AlB3N4 [P-4m2] by RPA@r2SCAN → formation energy per atom -1.13 eV per atom
ordered LuSi0.25Ge0.75S [I-42m] by MACE-MPA-0 (machine-learned potential) → v_t (polycrystal) 2.766 km s⁻¹, Debye temperature (elastic) 341.7 K
Sb4O4TeS [Cmmm] by SevenNet-0 (machine-learned potential) → formation energy per atom -0.80 eV per atom
Hf4ZnGa [I422] by AM05 → V/N 18.8 Å3/atom
Li3GaP2O8 [C2/m] by DFT-LDA → calculated E_g (direct) 4.503 eV
SrSnF6 (strontium tin fluoride) [P312] by SevenNet-l3i5 (machine-learned potential) → minimum optical phonon frequency ω_min at the Γ point (imaginary modes negative) 58.78 cm^-1
CaAlGeH [P3m1] by HSE → electron effective mass 0.25 m_0
Zn3SSeTe [Imm2] by GGA-PBEsol (remark: without LO-TO splitting) → highest phonon wavenumber at q = 0 (without LO–TO splitting) 279 cm^-1
Sc-Au-In compound Sc2AuIn [P4/mmm], under 1 GPa pressure by DFT-LDA → minimum optical phonon frequency ω_min at the Γ point (imaginary modes negative) 79.64 cm^-1
chalcopyrite MgGeAs2, under 3 GPa pressure by Hartree-Fock (remark: without LO-TO splitting) → highest phonon wavenumber at q = 0 (without LO–TO splitting) 323 cm^-1
Ba4Sr2Te3S3 [Cm] by GGA-PBEsol → longitudinal wave speed c_L in a polycrystal 3.740 km s⁻¹, v_t (polycrystal) 2.143 km s⁻¹, Debye temperature (elastic) 217.2 K
CsLiSnCl6 (cesium lithium tin chloride) [P312] by OFR2 (remark: doubtful) → directionally averaged hole effective mass (harmonic mean) 4.718 m_0
ordered FrRb2I2.5Br0.5 [C2/m] by GGA-PBEsol → isotropic shear modulus μ (Hill approximation) 5.06 GPa, isotropic Young's modulus in the Voigt–Reuss–Hill (VRH) scheme 13.12 GPa, highest Γ-point phonon frequency of the simulation cell 90.24 cm^-1, mixing energy relative to FrRb2Br3 and FrRb2I3 in the P-3m1 structure 3.880 meV/atom, Poisson's ratio (Voigt–Reuss–Hill average) 0.298, longitudinal wave speed c_L in a polycrystal 2.058 km s⁻¹
SrNb2O6 (strontium niobium oxide) [C2/m] by SOGGA → V/N 14.5 Å3/atom; vs expt.: SrNb2O6 (P21/c): volume = 13.18 Å³/atom (diffraction)
SbInSe2 [R-3m] by r²SCAN → isotropic shear modulus μ (Hill approximation) 22.36 GPa, isotropic Young's modulus in the Voigt–Reuss–Hill (VRH) scheme 56.59 GPa, elastic tensor component C11 78.66 GPa, elastic tensor component C12 23.70 GPa, elastic tensor component C13 30.93 GPa, elastic tensor component C33 44.37 GPa
CrB-type VB [Cmcm] by WC → V/N 9.0 Å3/atom; vs expt.: volume = 9.43 Å³/atom (diffraction)
Lu4Pd3PtP4 (lutetium palladium platinum phosphide) [Fmm2] by HSE → density of states within about 0.4 eV of the Fermi energy 0.277 states/eV per atom, mixing energy relative to LuPtP and LuPdP in the P-6m2 structure 0.682 meV/atom
ordered Cd0.25Hg0.25Zn0.5Se0.75Te0.25 [P1] by PET-MAD-S 1.6 (machine-learned potential) → compression modulus 50 GPa
Na2In2OSe3 [C2] by GGA-PBEsol → minimum optical phonon frequency ω_min at the Γ point (imaginary modes negative) 53.98 cm^-1
ZrAlB4 (zirconium aluminum boride) [Pmma], superlattice, 2/2 stacking by HSE → V/N 9.3 Å3/atom
Y2H2ClI3 [P3m1] by DFT-LDA → electron effective mass 0.83 m_0
FeB-type HfSi [Pnma] by LAK → density of states within about 0.2 eV of the Fermi energy 0.197 states/eV per atom
Co4Al3Ge [Pmmm] by GGA-PBEsol → longitudinal wave speed c_L in a polycrystal 6.659 km s⁻¹, v_t (polycrystal) 3.575 km s⁻¹, Debye temperature (elastic) 528.7 K
ordered In0.25Al0.25Ga0.5As [I-4] by vdW-DF3-opt2 → mixing energy relative to InGa3As4 and InAl3As4 in the I-42m structure 2.511 meV/atom